Relaxed structures from a DFT study of B on Zr's site in PbZrO3 (Pbam)

They can include metastable forms and reference structures, such as a clean host or a free molecule. Learned potentials proposed many of the starting structures, and made any amorphous part.

A periodic cell (BO48Pb16Zr15, charge -1), relaxed in r2SCAN:
80
Lattice="-5.9157 0 8.2202 5.9157 0 8.2202 0 11.8259 0" pbc="T T T"
O -0.086 8.87 1.821
O 0.148 3.263 2.066
Zr -1.445 7.298 2.086
O -0.044 5.668 2.326
O 0.063 0.108 2.357
B 0.504 4.442 2.719
O 1.271 4.352 3.885
Pb 1.749 7.257 4.048
Pb 1.148 1.444 4.138
O -1.327 1.808 4.102
O -1.618 7.698 4.097
O 1.349 10.03 4.099
Pb -1.096 10.243 4.215
Pb -1.907 4.287 4.265
O 0.089 0.042 5.74
O 2.892 5.945 5.73
O -2.948 5.879 5.818
O -2.844 11.707 6.008
O 3.046 11.79 6.021
Zr 1.424 4.453 6.132
O -0.005 5.928 6.06
Zr -1.519 1.421 6.162
Zr 4.431 1.52 6.177
O 3.062 3.058 6.213
Zr -1.44 7.361 6.194
O -3.198 8.658 6.248
Zr -4.354 10.354 6.225
Zr 1.597 10.358 6.167
O 0.168 2.834 6.307
O -2.775 3.033 6.289
O -0.24 9.068 6.311
O 2.785 8.738 6.47
O -4.142 4.575 8.098
O -1.119 1.095 8.183
Pb 1.263 1.537 8.166
O 4.671 1.551 8.249
Pb -1.805 4.41 8.2
O 1.735 4.653 8.16
O 4.243 7.041 8.207
O -1.751 7.079 8.219
O -4.694 10.583 8.222
O 1.203 10.703 8.193
Pb 4.171 4.248 8.291
Pb 1.811 7.421 8.297
Pb 4.776 10.154 8.261
Pb -1.175 10.264 8.263
Pb -4.497 2.225 8.574
Pb -4.148 7.069 8.597
O 0.011 8.891 9.917
O 0.279 2.728 10.037
O -2.613 3.026 9.986
O 2.933 8.786 9.963
O -2.985 8.854 10.019
O 3.157 3.128 10.091
O 2.955 0.035 10.345
Zr -1.428 1.369 10.278
Zr 4.356 1.427 10.284
Zr 1.41 4.439 10.253
Zr -1.366 7.426 10.306
Zr 1.576 10.334 10.286
Zr -4.322 10.365 10.254
O -2.941 0.019 10.4
O -0.17 5.74 10.408
O 2.864 5.972 10.455
O -3.031 6.139 10.515
O 0.024 11.712 10.605
Pb -2.061 4.388 11.823
O -1.25 1.77 12.302
O 1.646 4.082 12.286
O -1.586 7.767 12.32
O 1.366 9.973 12.32
Pb 1.161 1.511 12.404
Pb 1.77 7.482 12.538
Pb -1.147 10.381 12.482
O 0.031 11.819 14.019
O 0.055 6.02 14.174
Zr 1.336 4.495 14.327
Zr -1.462 7.349 14.361
O 0.196 2.832 14.474
O -0.258 9.05 14.549

A periodic cell (BO48Pb16Zr15, charge +1), relaxed in r2SCAN with forces of up to 0.18 eV/Å left:
80
Lattice="-5.9157 0 8.2202 5.9157 0 8.2202 0 11.8259 0" pbc="T T T"
B 0.605 4.664 1.267
O 0.069 3.441 1.672
O 0.092 5.831 1.848
O -0.199 9.033 1.832
O 0.133 0.193 2.315
Pb -1.196 4.336 3.643
Pb 1.227 1.304 4.14
O -1.234 1.906 4.112
Pb 1.831 7.543 4.096
O -1.484 7.657 4.083
O 1.278 10.02 4.096
O 1.345 3.889 4.249
Pb -1.161 10.128 4.205
O 3.202 5.491 5.581
O -2.949 0.002 5.885
O 0.109 0.114 5.916
O 3.074 11.707 6.008
O -2.947 5.915 6.106
O 0.201 6.091 6.09
Zr -4.362 10.359 6.136
Zr -1.565 1.506 6.176
Zr 4.397 1.48 6.217
Zr -1.418 7.313 6.157
O 2.65 8.561 6.179
Zr 1.561 10.334 6.199
Zr 1.308 4.407 6.265
O -0.257 9.096 6.285
O -3.085 8.794 6.364
O -2.984 2.95 6.575
O 2.869 2.854 6.564
O -0.034 2.954 6.631
Pb 4.126 4.366 7.939
Pb 1.215 1.526 8.135
Pb -4.132 7.418 8.111
O -1.276 1.041 8.241
O 1.795 4.897 8.229
O 4.05 7.129 8.151
Pb -1.259 10.208 8.157
Pb 4.763 10.282 8.212
O -4.702 10.626 8.202
O 1.233 10.561 8.241
O 4.658 1.19 8.26
O -1.66 7.249 8.257
Pb 1.627 7.37 8.258
Pb -4.652 1.851 8.364
O -4.424 4.715 8.424
Pb -1.894 4.382 8.508
O 0.108 2.953 9.905
O -2.805 2.92 10.108
O 3.125 3.072 10.137
O -0.236 9.153 10.132
Zr -1.439 1.386 10.24
Zr 4.487 7.369 10.178
O -3.179 8.666 10.15
O 2.78 8.68 10.16
Zr -4.346 10.361 10.243
Zr 4.322 1.383 10.287
Zr 1.481 4.43 10.311
O 0.336 6.197 10.347
Zr -1.321 7.399 10.305
Zr 1.536 10.31 10.318
O -2.812 11.701 10.518
O 2.964 11.813 10.514
O -2.499 5.674 10.612
O 3.102 5.87 10.632
O 0.118 0.13 10.812
Pb -2.522 4.12 11.99
Pb 1.834 7.267 12.226
O -1.605 7.757 12.328
O 1.324 9.947 12.346
Pb -1.199 10.316 12.338
Pb 1.321 1.426 12.428
O -1.494 2.232 12.381
O 1.438 4.232 12.355
O 0.028 0.106 13.938
Zr 1.44 4.451 14.332
Zr -1.386 7.336 14.332
O 0.119 6.025 14.416
O -0.231 9.022 14.611
O 0.053 2.93 14.755

A periodic cell (BO48Pb16Zr15, atomic moments summing to 0.9 μB), relaxed in r2SCAN with forces of up to 0.14 eV/Å left:
80
Lattice="-5.9157 0 8.2202 5.9157 0 8.2202 0 11.8259 0" pbc="T T T"
B 0.57 4.625 1.281
O 0.043 3.408 1.708
O 0.058 5.802 1.843
O -0.212 9.031 1.839
O 0.174 0.224 2.328
Pb -1.204 4.329 3.652
Pb 1.23 1.394 4.137
O -1.194 1.907 4.116
Pb 1.838 7.54 4.075
O -1.522 7.657 4.089
O 1.285 10.004 4.095
O 1.39 3.989 4.231
Pb -1.159 10.18 4.231
O 3.115 5.665 5.813
O 0.122 0.112 5.859
O -2.871 11.775 5.942
O 3.078 11.698 6.036
O 0.153 6.083 6.109
Zr -4.352 10.379 6.142
Zr -1.556 1.506 6.177
Zr 4.391 1.46 6.201
Zr 1.313 4.436 6.227
O -2.968 5.913 6.176
Zr -1.44 7.328 6.153
O 2.658 8.598 6.196
Zr 1.551 10.352 6.191
O -0.273 9.106 6.27
O -3.112 8.769 6.371
O 2.924 2.893 6.467
O 0.001 2.935 6.612
O -2.974 2.95 6.576
Pb 4.134 4.444 7.824
Pb -4.12 7.414 8.126
O -1.211 1.026 8.22
Pb 1.187 1.561 8.171
O 1.786 4.841 8.244
O 4.059 7.176 8.178
O -1.63 7.325 8.247
Pb 1.64 7.357 8.215
Pb -1.266 10.197 8.18
Pb 4.762 10.295 8.186
O 1.229 10.536 8.233
O -4.699 10.61 8.212
O 4.676 1.19 8.264
Pb -4.665 1.843 8.357
O -4.468 4.652 8.43
Pb -1.932 4.37 8.507
O 0.121 2.93 9.928
O -2.792 2.88 10.075
O 3.099 3.038 10.219
Zr 4.484 7.371 10.194
O 2.743 8.63 10.18
O -3.191 8.674 10.156
O -0.237 9.157 10.167
Zr -1.454 1.359 10.253
Zr 4.331 1.392 10.28
Zr 1.493 4.426 10.309
Zr -1.334 7.392 10.288
Zr 1.548 10.328 10.302
Zr -4.362 10.364 10.254
O 0.295 6.166 10.358
O -2.64 5.776 10.503
O -2.791 11.658 10.476
O 3.048 11.747 10.468
O 3.088 5.861 10.636
O 0.174 0.106 10.725
Pb -2.395 4.196 11.992
Pb 1.819 7.319 12.181
O -1.323 1.924 12.347
O -1.619 7.736 12.329
O 1.347 9.953 12.345
Pb -1.162 10.299 12.329
Pb 1.156 1.521 12.405
O 1.422 4.231 12.368
O 0.062 0.07 14.011
Zr 1.433 4.461 14.338
Zr -1.412 7.358 14.347
O 0.062 5.99 14.452
O -0.222 9.031 14.602
O 0.06 2.914 14.71

A periodic cell (BO48Pb16Zr15, charge -3), relaxed in r2SCAN:
80
Lattice="-5.9157 0 8.2202 5.9157 0 8.2202 0 11.8259 0" pbc="T T T"
O -0.14 8.896 1.887
O 0.092 5.998 2.005
O 0.064 2.775 2.053
O -0.072 11.617 2.164
B 1.121 5.504 2.782
Pb 1.597 2.085 3.753
O 0.815 4.96 4.006
O -1.467 1.367 4.095
Pb -1.697 4.596 4.092
O -1.553 7.311 4.14
O 1.367 10.115 4.123
Pb -1.153 10.649 4.08
Pb 1.781 7.715 4.315
O -2.834 5.731 5.927
O 2.951 5.933 5.89
O -0.089 11.627 6.01
Zr -1.449 1.511 6.142
Zr 1.528 4.474 6.061
O -2.901 11.756 6.074
O 3.075 11.793 6.056
Zr 4.439 1.532 6.212
O 0.201 2.849 6.245
Zr -1.432 7.348 6.234
O -3.114 8.674 6.178
O 2.788 8.742 6.235
Zr -4.343 10.357 6.231
Zr 1.604 10.442 6.188
O -2.819 2.97 6.29
O 0.041 5.924 6.423
O -0.069 8.838 6.414
O 3.06 2.963 6.637
Pb -1.176 10.455 7.981
O -4.195 4.511 8.089
Pb 1.575 7.237 8.115
O -1.165 1.101 8.188
O 4.726 1.14 8.216
Pb 1.429 1.707 8.161
Pb -1.887 4.465 8.153
O 1.799 4.749 8.181
O 4.168 7.11 8.218
O -4.638 10.462 8.229
O 1.244 10.581 8.231
O -1.925 6.995 8.296
Pb 4.166 4.462 8.445
Pb 4.795 10.494 8.437
Pb -4.517 2.163 8.499
Pb -4.348 7.134 8.529
O 0.163 2.855 9.889
O 2.969 2.884 9.926
O -0.222 9.012 10.045
O 0.136 6.098 10.141
Zr -1.351 1.363 10.246
O -2.817 2.799 10.16
O -3.222 8.61 10.181
Zr 4.405 1.477 10.267
Zr 1.354 4.47 10.262
Zr 4.409 7.449 10.284
Zr -1.401 7.487 10.284
O 2.717 8.607 10.268
Zr 1.537 10.342 10.264
Zr -4.292 10.381 10.278
O 3.08 11.623 10.295
O -2.747 11.656 10.312
O 3.16 5.637 10.417
O -3.486 5.78 10.617
O 0.166 0.005 10.718
Pb -2.064 4.282 12.011
O 1.6 4.117 12.247
O -1.299 1.775 12.327
O -1.644 7.602 12.301
O 1.352 9.953 12.338
Pb 1.26 1.496 12.532
Pb 1.764 7.607 12.482
Pb -1.117 10.381 12.508
O 0.065 11.807 14.01
Zr 1.39 4.488 14.283
O 0.094 6.023 14.293
Zr -1.407 7.38 14.409
O -0.181 9.006 14.43
O 0.184 2.828 14.48

A periodic cell (BO48Pb16Zr15, charge -2, atomic moments summing to 0.5 μB), relaxed in r2SCAN:
80
Lattice="-5.9157 0 8.2202 5.9157 0 8.2202 0 11.8259 0" pbc="T T T"
O -0.147 8.944 1.82
O 0.098 3.306 2.043
O -0.024 5.742 2.118
O 0.097 0.138 2.373
B 0.402 4.521 2.66
O 0.982 4.529 3.912
Pb 1.753 7.203 4.039
Pb 1.145 1.426 4.129
O -1.314 1.815 4.105
O -1.532 7.649 4.095
O 1.316 10.046 4.097
Pb -1.924 4.313 4.22
Pb -1.093 10.203 4.206
O 0.088 0.052 5.749
O 2.927 5.963 5.737
O -2.924 5.875 5.8
O -2.883 11.748 5.969
O 3.034 11.793 6.028
Zr 1.48 4.418 6.051
Zr -1.524 1.433 6.163
Zr 4.445 1.482 6.226
O 0.092 5.986 6.185
Zr -1.426 7.33 6.198
O -3.144 8.696 6.169
Zr -4.342 10.335 6.21
Zr 1.596 10.34 6.165
O 0.187 2.841 6.344
O -2.782 3.031 6.295
O -0.232 9.065 6.323
O 2.797 8.739 6.356
O 3.079 2.998 6.454
Pb 1.272 1.552 8.147
O -4.107 4.584 8.104
O 1.804 4.756 8.136
O -1.155 1.068 8.183
O -1.785 7.12 8.211
O 4.168 7.067 8.196
Pb 1.698 7.272 8.194
Pb -1.209 10.244 8.217
Pb 4.804 10.224 8.241
O -4.689 10.6 8.215
O 1.201 10.679 8.195
O 4.726 1.382 8.276
Pb 4.159 4.301 8.3
Pb -1.776 4.378 8.305
Pb -4.513 2.226 8.592
Pb -4.191 6.95 8.647
O 0.205 2.812 9.919
O -0.127 9.034 9.948
O -2.651 2.982 10.005
O 3.097 3.052 10.035
O 2.829 8.706 10.09
O -3.032 8.825 10.084
Zr 1.399 4.441 10.24
O 0.117 6.021 10.154
Zr -1.421 1.363 10.275
Zr 4.343 1.407 10.296
Zr 4.428 7.335 10.271
Zr -1.363 7.416 10.297
Zr -4.323 10.347 10.257
Zr 1.553 10.317 10.261
O -2.901 11.808 10.413
O 3.001 11.788 10.383
O 2.987 5.853 10.523
O -2.972 6.09 10.512
O 0.11 11.819 10.654
Pb -2.043 4.228 11.993
O -1.259 1.793 12.327
O 1.608 4.094 12.277
O -1.483 7.751 12.32
O 1.301 9.959 12.317
Pb 1.168 1.45 12.439
Pb -1.141 10.322 12.447
Pb 1.8 7.482 12.477
O 0.043 11.82 14.01
Zr 1.356 4.483 14.325
O 0.093 6.034 14.275
Zr -1.44 7.366 14.364
O 0.175 2.85 14.52
O -0.247 9.072 14.569

A periodic cell (BO48Pb16Zr15, charge -5), relaxed in r2SCAN with forces of up to 0.22 eV/Å left:
80
Lattice="-5.9157 0 8.2202 5.9157 0 8.2202 0 11.8259 0" pbc="T T T"
B 0.3 4.14 1.472
O -0.379 9.292 1.874
O -0.273 5.279 1.982
Zr -1.172 7.323 2.047
O 0.14 2.895 2.05
O 0.07 0.13 2.435
Pb 1.538 7.358 3.675
Pb -1.741 4.451 3.968
Pb -1.152 10.301 3.959
Pb 1.145 1.679 4.104
O -1.483 7.776 4.059
O 1.238 9.963 4.09
O -1.372 1.794 4.161
O 1.627 4.156 4.207
O -2.915 5.946 5.625
O 0.044 0.033 5.872
O -0.047 5.946 5.992
O 2.995 11.804 5.975
O -2.985 0.029 6.113
Zr 1.531 10.371 6.113
Zr -1.543 1.455 6.191
Zr 4.391 1.489 6.156
Zr -4.436 4.524 6.239
Zr 1.34 4.525 6.151
O 3.055 5.815 6.182
Zr -1.468 7.417 6.157
Zr -4.362 10.322 6.2
O -3.052 8.807 6.262
O 0.161 2.823 6.353
O 3.009 2.953 6.382
O -0.117 9.011 6.392
O -2.888 3.001 6.573
O 2.908 8.852 6.554
Pb 4.056 4.515 7.897
Pb 1.235 1.62 8.13
Pb 4.669 10.269 8.136
O -1.107 1.107 8.229
O 4.722 1.316 8.236
Pb -4.621 1.749 8.23
O -1.553 7.338 8.214
Pb -1.157 10.203 8.158
O -4.68 10.652 8.232
O 1.25 10.713 8.202
Pb -1.923 4.576 8.312
O 1.69 4.603 8.27
O 4.289 7.162 8.262
Pb 1.872 7.518 8.284
O -5.001 4.164 8.454
Pb -4.206 6.843 8.537
O -0.058 9.05 9.946
O -2.673 3.037 10.006
O 2.817 8.749 10.082
O 0.28 2.75 10.197
O 3.153 3.101 10.227
Zr -4.366 10.384 10.241
Zr -1.487 1.421 10.252
Zr 4.372 1.472 10.28
Zr 1.438 4.444 10.306
Zr -1.318 7.461 10.302
O -2.997 8.853 10.289
Zr 1.558 10.394 10.275
O -2.956 0.018 10.426
O -2.832 6.028 10.369
O 0.16 6.024 10.415
O 3.011 11.821 10.395
O 3.03 5.938 10.636
O 0.015 11.782 10.671
Pb -2.152 4.36 11.886
Pb 1.826 7.401 12.211
O -1.365 1.79 12.316
O -1.14 7.712 12.344
O 1.333 10.019 12.328
Pb 1.136 1.649 12.401
O 1.623 4.141 12.403
Pb -1.102 10.396 12.38
O -0.026 11.793 14.028
Zr -1.451 7.394 14.306
O 0.22 2.774 14.447
O 0.047 5.944 14.468
O -0.179 9.032 14.642

A periodic cell (BO48Pb16Zr15, charge -4, atomic moments summing to 0.6 μB), relaxed in r2SCAN with forces of up to 0.20 eV/Å left:
80
Lattice="-5.9157 0 8.2202 5.9157 0 8.2202 0 11.8259 0" pbc="T T T"
B 0.312 4.213 1.487
O -0.353 9.266 1.899
O 0.117 2.937 1.963
Zr -1.256 7.338 2.018
O -0.308 5.31 2.055
O 0.11 0.174 2.42
Pb 1.561 7.355 3.634
Pb -1.685 4.431 3.935
Pb 1.136 1.595 4.119
O -1.434 7.758 4.069
O 1.276 9.992 4.084
Pb -1.14 10.21 4.051
O -1.342 1.802 4.162
O 1.594 4.178 4.197
O -2.917 5.939 5.574
O 0.108 0.118 5.896
O 2.99 11.813 6.029
O -2.979 0.045 6.104
Zr 4.399 1.475 6.149
Zr 1.34 4.505 6.145
O 3.035 5.856 6.149
O -0.026 5.967 6.066
Zr 1.546 10.349 6.12
Zr -1.549 1.466 6.198
Zr -1.505 7.382 6.158
Zr -4.36 10.326 6.19
O -3.031 8.828 6.329
O -0.177 9.075 6.26
O 0.12 2.873 6.426
O 3.004 2.966 6.386
O 2.882 8.807 6.46
O -2.873 3.057 6.629
Pb 4.08 4.502 7.843
Pb 1.217 1.516 8.068
Pb -1.217 10.09 8.142
Pb 4.697 10.296 8.149
O -1.125 1.089 8.226
O 4.716 1.266 8.238
Pb 1.825 7.427 8.16
O -1.354 7.482 8.227
O 1.23 10.588 8.213
O -4.712 10.694 8.231
Pb -4.64 1.769 8.267
Pb -1.877 4.543 8.342
O 1.73 4.716 8.272
O 4.224 7.147 8.255
O -4.902 4.353 8.523
Pb -4.268 6.797 8.534
O -2.651 3.035 9.989
O 0.271 2.769 10.124
O 2.819 8.702 10.118
Zr -1.46 1.416 10.242
O 3.158 3.112 10.24
O -3.088 8.797 10.235
O -0.163 9.15 10.164
Zr -4.368 10.408 10.236
Zr 4.37 1.46 10.28
Zr 1.448 4.412 10.289
Zr -1.311 7.438 10.293
Zr 1.587 10.347 10.274
O -2.853 6.032 10.352
O 0.166 6.031 10.442
O -2.897 11.803 10.443
O 3.007 11.819 10.378
O 0.093 0.022 10.704
O 3.015 5.946 10.678
Pb -2.163 4.334 11.9
Pb 1.796 7.334 12.175
O -1.345 1.815 12.318
O 1.381 10.044 12.345
Pb -1.093 10.357 12.284
Pb 1.138 1.532 12.36
O 1.558 4.14 12.395
O -1.327 7.696 12.351
O -0.006 11.822 14.015
Zr -1.406 7.4 14.324
Zr 1.474 4.488 14.388
O 0.191 2.824 14.54
O 0.069 5.949 14.468
O -0.159 9.028 14.649

A periodic cell (BO48Pb16Zr15, charge +1), relaxed in r2SCAN with forces of up to 0.17 eV/Å left:
80
Lattice="-5.9157 0 8.2202 5.9157 0 8.2202 0 11.8259 0" pbc="T T T"
O 0.23 5.983 1.858
O -0.152 9.019 1.852
O 0.186 2.553 2.016
Zr -1.386 7.383 1.994
Zr 1.494 10.341 2.118
O -0.092 11.763 2.582
Pb 0.955 1.532 3.776
Pb -1.767 4.488 4.078
O -1.551 7.623 4.062
O 1.353 9.907 4.122
O -1.388 1.9 4.155
Pb 1.725 7.396 4.201
Pb -1.226 10.262 4.16
O 1.695 3.401 4.396
O 0.362 0.348 5.575
O 2.95 5.801 5.787
O -2.85 5.849 5.884
O 0.129 5.958 5.979
O -2.712 11.713 6.004
Zr -1.354 7.333 6.146
Zr 1.607 10.407 6.12
Zr -4.313 10.511 6.127
O 3.212 11.659 6.087
Zr 4.439 1.528 6.224
Zr -1.511 1.571 6.216
O -3.173 8.71 6.173
Zr 1.48 4.376 6.273
O 2.709 8.676 6.313
O -0.256 9.141 6.279
O -2.878 3.034 6.57
O 3.063 2.938 6.728
O 0.002 2.978 6.731
Pb -4.206 7.821 8.052
Pb 4.701 10.344 8.116
O -1.211 0.96 8.242
Pb 1.263 1.564 8.236
O 4.122 7.086 8.168
O -1.752 7.283 8.169
Pb 1.748 7.439 8.205
Pb -1.21 10.202 8.197
O -4.637 10.519 8.203
O 1.181 10.607 8.175
O 4.745 1.052 8.269
Pb -1.767 4.424 8.269
O 1.763 4.815 8.285
Pb -4.588 1.821 8.409
Pb 4.206 4.395 8.36
O -4.295 4.902 8.389
B -4.447 5.537 9.633
O -2.594 3.029 9.923
O 3.069 3.029 10.041
O 0.233 2.758 10.129
O 2.822 8.692 10.066
O -3.067 8.874 10.051
O -0.121 8.883 10.05
Zr 4.27 1.426 10.247
Zr -1.461 7.412 10.243
Zr -1.527 1.369 10.275
Zr 1.388 4.486 10.315
O -3.289 5.913 10.333
Zr 1.51 10.305 10.261
O -0.146 5.821 10.36
O 2.916 11.755 10.454
O 3.098 5.796 10.554
O -0.021 11.754 10.655
O -3.301 0.323 10.75
Pb -2.106 4.209 11.913
Pb 1.156 1.546 12.204
O -1.742 7.635 12.278
O 1.358 9.972 12.324
O -1.3 1.874 12.365
O 1.653 4.131 12.384
Pb 1.832 7.527 12.414
Pb -1.163 10.313 12.518
O 0.109 0.062 14.014
O 0.139 6.065 14.256
Zr -1.456 7.302 14.322
Zr 1.42 4.511 14.409
O -0.256 9.045 14.488
O 0.116 2.955 14.775

A periodic cell (BO48Pb16Zr15, charge +1), relaxed in r2SCAN with forces of up to 0.18 eV/Å left:
80
Lattice="-5.9157 0 8.2202 5.9157 0 8.2202 0 11.8259 0" pbc="T T T"
O -0.116 8.914 1.812
O 0.028 3.301 1.997
Zr -1.407 7.345 2.111
O 0.108 0.093 2.216
O 0.008 5.702 2.289
B 0.463 4.449 2.673
O 1.204 4.28 3.852
O -1.275 1.721 4.102
Pb 1.822 7.444 4.108
O -1.614 7.678 4.119
O 1.329 10.016 4.096
Pb 1.142 1.405 4.19
Pb -1.949 4.277 4.258
Pb -1.142 10.274 4.274
O 3.09 5.66 5.477
O 2.939 2.979 5.734
O 0.098 0.021 5.809
O -2.892 5.846 5.845
O -2.822 11.672 6
O 3.078 11.754 5.973
O -2.899 2.952 6.138
O 0.125 6.06 6.062
Zr -1.548 1.462 6.165
Zr 1.351 4.477 6.168
Zr -1.435 7.343 6.2
O 2.663 8.578 6.223
Zr 1.603 10.348 6.185
Zr -4.386 10.401 6.171
O 0.135 2.852 6.322
O -3.264 8.632 6.306
O -0.292 9.093 6.306
O 1.821 4.589 8.099
O -1.166 1.099 8.2
O 4.581 1.499 8.209
Pb 1.235 1.611 8.168
O -4.166 4.516 8.153
O -1.813 7.095 8.244
O 4.235 7.097 8.185
Pb -1.18 10.291 8.195
O -4.641 10.434 8.21
O 1.23 10.647 8.21
Pb -4.23 7.53 8.268
Pb 4.791 10.213 8.32
Pb 1.727 7.374 8.432
Pb -4.569 2.227 8.545
Pb -1.924 4.539 8.575
Pb 4.292 4.474 8.559
O 0.16 2.864 9.883
O -0.096 9.009 9.984
O 0.253 6.101 10.144
O -3.141 8.637 10.108
O 2.858 8.708 10.066
Zr -1.386 1.35 10.25
O 3.068 3.026 10.152
Zr 1.415 4.439 10.238
Zr 4.348 1.419 10.286
O -2.802 2.876 10.253
O 3.089 5.792 10.316
Zr -1.331 7.424 10.309
Zr 1.57 10.349 10.307
Zr -4.325 10.391 10.284
O 3.033 11.769 10.368
O -2.784 11.689 10.457
O 0.125 0.031 10.705
O -2.427 5.609 10.676
Pb -2.416 4.041 12.081
O -1.142 2.116 12.264
O 1.548 4.204 12.276
O -1.565 7.798 12.301
O 1.349 9.935 12.341
Pb 1.233 1.63 12.441
Pb -1.191 10.332 12.435
Pb 1.741 7.462 12.519
O 0.033 0.081 13.994
O 0.153 6.128 14.221
Zr -1.457 1.512 14.411
Zr 1.351 4.522 14.39
Zr -1.448 7.358 14.359
O -0.302 9.065 14.549
O 0.134 2.899 14.555

A periodic cell (BO48Pb16Zr15, atomic moments summing to 0.8 μB), relaxed in r2SCAN with forces of up to 0.14 eV/Å left:
80
Lattice="-5.9157 0 8.2202 5.9157 0 8.2202 0 11.8259 0" pbc="T T T"
O 0.051 2.773 1.912
O -0.134 8.991 1.869
Zr -1.368 7.406 2.079
O 0.253 5.96 2.357
O 0.058 11.811 2.455
B 1.453 5.418 2.798
Pb 1.095 1.64 3.851
O 1.518 4.551 3.893
Pb -1.661 4.431 3.957
O -1.366 1.793 4.081
O -1.628 7.617 4.103
O 1.455 9.994 4.115
Pb -1.152 10.44 4.077
Pb 1.766 7.688 4.398
O 0.131 0.058 5.738
O -2.766 5.72 5.795
O 3.101 5.823 5.902
O 3.178 11.696 5.947
O 3.067 3.025 6.015
O -2.781 11.657 5.96
Zr -1.502 1.445 6.138
Zr 1.444 4.504 6.126
O 0.138 6.05 6.096
Zr -1.435 7.366 6.194
Zr -4.326 10.359 6.197
Zr 1.586 10.487 6.155
O 0.12 2.927 6.326
O -3.229 8.589 6.26
O 2.74 8.672 6.359
O -0.164 8.997 6.373
O -2.895 2.875 6.514
Pb 1.259 1.652 8.12
O -4.188 4.662 8.077
O -1.057 1.004 8.161
O 4.59 1.115 8.159
O 1.778 4.642 8.15
O -1.824 7.025 8.234
O 4.321 7.055 8.216
Pb 1.736 7.492 8.2
Pb -1.154 10.279 8.195
Pb 4.772 10.34 8.198
O -4.694 10.608 8.201
O 1.262 10.604 8.209
Pb -1.812 4.408 8.253
Pb 4.155 4.508 8.376
Pb -4.514 2.436 8.478
Pb -4.218 7.174 8.458
O 0.196 2.811 9.904
O -2.748 2.874 9.863
O 3.027 2.922 9.97
O 2.829 8.62 10.049
O -3.105 8.724 10.043
O -0.099 8.863 9.967
Zr -1.424 1.369 10.228
Zr 4.33 1.409 10.178
Zr 1.395 4.427 10.243
Zr -4.315 10.373 10.238
Zr -1.435 7.402 10.299
Zr 1.57 10.307 10.279
O 3.203 5.663 10.378
O -0.092 5.818 10.356
O -2.859 11.767 10.424
O -3.252 5.897 10.503
O 3.092 11.615 10.482
O 0.124 11.768 10.618
O -1.173 1.839 12.249
O 1.699 4.041 12.237
Pb 1.243 1.427 12.322
Pb -1.906 4.338 12.291
O -1.658 7.67 12.32
O 1.399 9.898 12.32
Pb 1.813 7.542 12.446
Pb -1.164 10.382 12.471
O 0.104 0.015 13.929
O 0.164 6.035 14.113
Zr 1.474 4.501 14.248
Zr -1.448 1.514 14.362
Zr -1.362 7.344 14.382
O -0.251 9.088 14.499
O 0.152 2.898 14.594

A periodic cell (BO48Pb16Zr15, atomic moments summing to 0.8 μB), relaxed in r2SCAN with forces of up to 0.11 eV/Å left:
80
Lattice="-5.9157 0 8.2202 5.9157 0 8.2202 0 11.8259 0" pbc="T T T"
B 0.575 4.625 1.278
O 0.098 3.368 1.614
O 0.031 5.779 1.847
O -0.176 8.978 1.803
Zr -1.435 7.359 2.003
O 0.177 0.251 2.297
Pb -1.625 4.41 3.853
O -1.267 1.902 4.13
Pb 1.827 7.411 4.075
O -1.545 7.644 4.094
O 1.274 10.024 4.109
Pb 1.201 1.452 4.152
O 1.448 3.931 4.256
Pb -1.18 10.223 4.319
O 3.055 5.722 5.73
O 0.082 0.086 5.857
O -2.88 5.818 5.983
O -2.861 11.733 5.972
O 0.148 6.075 6.103
O 3.066 11.704 6.056
Zr -1.558 1.498 6.206
Zr 4.39 1.466 6.211
Zr 1.318 4.433 6.221
Zr -1.443 7.32 6.187
Zr -4.373 10.372 6.17
Zr 1.552 10.351 6.181
O 2.648 8.603 6.268
O -3.186 8.682 6.296
O -0.305 9.111 6.285
O 2.931 2.895 6.517
O 0.014 2.911 6.604
O -2.94 2.962 6.618
Pb 4.058 4.327 8.065
O -1.204 1.009 8.241
Pb 1.208 1.556 8.197
O 4.07 7.125 8.176
Pb 1.691 7.405 8.211
Pb -1.243 10.257 8.222
Pb 4.751 10.258 8.197
O -4.683 10.553 8.224
O 1.2 10.55 8.238
O 4.687 1.227 8.264
O 1.754 4.829 8.26
O -1.715 7.254 8.254
Pb -4.182 7.492 8.265
Pb -4.681 1.808 8.393
O -4.456 4.735 8.401
Pb -1.976 4.385 8.488
O 0.137 2.885 9.969
O -2.784 2.897 10.076
O 3.132 3.086 10.096
O -3.193 8.684 10.143
O 2.794 8.682 10.115
O -0.214 9.115 10.157
Zr -1.461 1.359 10.276
Zr 4.338 1.423 10.295
Zr 1.412 4.454 10.312
Zr -1.359 7.399 10.304
Zr 1.563 10.331 10.305
Zr -4.38 10.375 10.296
O 0.148 6.044 10.413
O -2.798 11.655 10.478
O 3.017 11.799 10.451
O -2.77 5.858 10.595
O 3.041 5.861 10.623
O 0.149 0.074 10.726
Pb -2.373 4.221 11.99
O -1.645 7.779 12.34
O 1.357 9.946 12.347
Pb -1.175 10.287 12.346
Pb 1.164 1.48 12.413
O -1.338 1.909 12.359
O 1.645 4.108 12.364
Pb 1.825 7.413 12.367
O 0.054 0.041 14.034
O 0.122 6.023 14.274
Zr -1.426 7.311 14.349
Zr 1.421 4.451 14.35
O -0.255 9.022 14.602
O 0.095 2.894 14.666
